PBE run on In₂PAs (space group #156), (112̄0)-oriented surface, 8.4 Å slab finished: electron affinity = 3.70 eV
PBE0@PBE run on RbSO2F (space group P21/m) finished: theoretical band gap = 6.51 eV
PBE+D3(BJ) run on Bi4Sb2Se3Te6 (space group Cm) finished: mean spacing of the layers = 9.870 Å
PBE run on CsRbNa₂H₄O₄ (space group #8) finished: mean electron effective mass = 0.52 electron masses
PBEsol run on InAlSb₂ (space group #160), Si substitutional on Sb (Si_{Sb}) (next to 3 Al and 1 In), substitution level 1/14 (remark: doubtful) finished: substitution energy = 0.91 eV
LAK run on α-silicon nitride finished: theoretical widest gap near the Fermi level = 5.715 eV, theoretical gap between filled and empty levels = 5.715 eV [expt.: optical gap = 5.6 eV (powder, diffuse reflectance edge)]
r2SCAN+SOC run on ZrGa2-type TiAl₂, Hf substitutional on Ti (Hf_{Ti}), substitution level 1/12 finished: density of states within about 0.4 eV of the Fermi level = 0.431 states/eV per atom
PBEsol+D3(BJ) run on BaNCSCl (space group #11), (010)-oriented surface, 9.1 Å slab finished: electron affinity = 1.76 eV
r2SCAN run on MgZnSSe (space group #160), (112̄0)-oriented surface, 8.1 Å slab finished: ionization potential = 6.36 eV
PET-OMAD-S (machine-learned potential) run on PbSiC₂ (space group #160), (112̄0)-oriented surface, 3.4 Å slab finished: surface energy = 1.16 J/m²
SevenNet-l3i5 (machine-learned potential) run on Hg₃Zn₃Se₅Te (space group #156) finished: formation energy = -0.40 eV per atom
r2SCAN run on InGa₃AlAs₅ (space group #8), neutral antisite Al on the Ga sublattice (Al_{Ga}) (site 2 of 3), simulation box of 30 atoms finished: theoretical widest gap near the Fermi level = 0.485 eV, theoretical gap between filled and empty levels = 0.485 eV
r2SCAN run on indium(III) antimonide-I, (110)-oriented surface, 7.0 Å slab finished: ionization potential = 4.80 eV [expt.: ionisation energy = 4.84 eV (single crystal, (110) face, 1x1 surface)]
LDA run on B2 YIr (space group #221), (110)-oriented surface, 19.1 Å slab finished: theoretical band gap = 0.00 eV
PBEsol0 run on LiScBi₂O₇ (space group #5) (remark: doubtful) finished: theoretical widest gap near the Fermi level = 2.603 eV
MACE-MPA-0 (machine-learned potential) run on ferrous iodide (space group #164), neutral I vacancy (V_{I}), 24-atom supercell, I-rich conditions (remark: doubtful: it includes the strain energy of another functional's geometry) finished: formation energy = 0.43 eV